Simulation summary

When MgMoO4 (C2/m) is measured, the optical gap is 4.97 eV (the energy at which the edge's Urbach tails converge, from 100 to 500 K, by optical absorption, on a single crystal).
Q: What does r²SCAN+U+rVV10 give for β-magnesium molybdate (no spin)?
A: The theoretical band-gap energy is 4.13 eV.